{"compound": "InGaAlP3", "space_group": "P3m1", "method": "DFT (PBEsol)", "theoretical minimum direct energy gap [eV]": 0.905}
{"compound": "white tin (tin)", "system": "(001) plane strained biaxially by +2%", "method": "DFT (PBEsol)", "lattice parameter a [angstrom]": 5.945, "c lattice constant [angstrom]": 3.123, "crystallographic density Dx [g/cc]": 7.144, "⟨dNN⟩ [angstrom]": 3.073, "shortest center-to-vertex distance in the Sn coordination polyhedron [angstrom]": 3.073, "maximum first-shell bond length around tin [angstrom]": 3.123, "experimental value": "unstrained Sn (I41/amd): density 7.287 g/cm³ (298 K); unstrained Sn (β (white tin, tetragonal), I41/amd): a = 5.832, c = 3.181 Å (298 K)"}
{"compound": "Al2AsSb", "space_group": "P-4m2", "method": "DFT (PBEsol)", "average volume per atom [Å³/atom]": 26.0}
{"compound": "TaTiSe4", "space_group": "Cmmm", "method": "MACE-MPA-0 (machine-learned potential)", "average volume per atom [Å³/atom]": 23.7}
{"compound": "Mo2WTaSe8", "space_group": "Pmm2", "system": "(010) plane strained biaxially by +2.25%", "method": "r2SCAN meta-GGA", "density of states within about 0.4 eV of the Fermi energy [states/eV per atom]": 0.224}
{"compound": "manganese(II) oxide", "space_group": "R-3m", "system": "uniaxial strain ε = +1% along [11-20]", "method": "DFT (PBEsol)", "average volume per atom [Å³/atom]": 10.4, "experimental value": "unstrained MnO (Fm-3m): volume 10.99 Å³/atom (diffraction)"}
{"compound": "GeSi2N4", "space_group": "Cc", "system": "+1% biaxial strain in the (010) plane", "method": "DFT (PBE)", "maximum first-shell bond length around germanium [angstrom]": 1.879, "out-of-plane strain normal to (010) [%]": -0.600}
{"compound": "Sn2GeSiO8", "space_group": "Cmmm", "system": "(001) in-plane biaxial strain of +4.5%, no out-of-plane cell relaxation", "method": "DFT (PBE)", "strain energy Es [meV/atom]": 47.63, "mean in-plane normal stress in the tension-positive convention [GPa]": 13.62}